{"formula": "metacinnabar (HgS)", "xc": "DFT-r2SCAN", "ρ_calc [g/cm³]": 7.333, "mean nearest-neighbour (NN) spacing [Å]": 2.577, "a-axis lattice constant [Å]": 5.951, "average of the 4 shortest interatomic distances from the Hg site [Å]": 2.577, "experiment": "density 7730 kg/m³ (β, 298 K), a = 5.84 Å (β, zincblende, 298 K)"}
{"formula": "In", "sg": "R-3m", "xc": "DFT-PBEsol", "average volume per atom [A^3/atom]": 26, "experiment": "In (I4/mmm): volume 26.14 Å³/atom (diffraction)"}
{"formula": "hexagonal Mn3Sn", "sg": "P63/mmc", "case": "-0.8% equibiaxial strain in (0001)", "xc": "PET-OMat-S (machine-learned potential)", "average volume per atom [A^3/atom]": 13}
{"formula": "monoclinic Hf2VS6", "sg": "C2/m", "case": "under biaxial strain of +3.6% in the (010) plane, other dimensions fixed", "xc": "PBE+D3(BJ)", "remark": "doubtful", "ΔE vs. the undeformed cell [meV per atom]": 14.49}